| compound | space group | case | method | remark | result | measured |
|---|---|---|---|---|---|---|
| B3 magnesium telluride | - | P = 1.5 GPa | SevenNet-0 (machine-learned potential) | - | volume 33.1 Å³ per atom | MgTe (P63mc) at ambient pressure: volume = 33.00 Å³/atom (diffraction) |
| Ca2Ni3CuSnSi | P3m1 | - | AM05 | - | ΔH_f -0.36 eV atom⁻¹ | - |
| Mg6Si2NF | Fm-3m | biaxially strained by +0.8% in the (111) plane | HSE06 | - | volume 15.7 Å³ per atom | - |
| yttrium diselenide | P4/nmm | - | HSE06 | - | computed energy band gap 0.00 eV | - |
| GeCu2O4 | C2/c | biaxially strained by -0.5% in the (110) plane | HSE06 | - | total magnetic moment per atom 0.00 μB/atom | - |
| sulphur | P3221 | biaxially strained by +3% in the (11-20) plane | LDA | doubtful: it relaxed to a cell whose proportions differ from the given one's by over 8% | average electron effective mass 0.44 mₑ | - |
| VRh | P4/mmm | P = 3 GPa | SCAN | - | near-Fermi-level density of states (DOS, window half-width ≈ 0.2 eV) 1.006 states/eV per atom; mean magnitude of the group velocity on the Fermi surface 4.602 10⁵ m/s | - |
| BaYCuTe3 | Cmcm | - | PBEsol | - | volume 29.9 Å³ per atom | volume = 30.44 Å³/atom (diffraction) |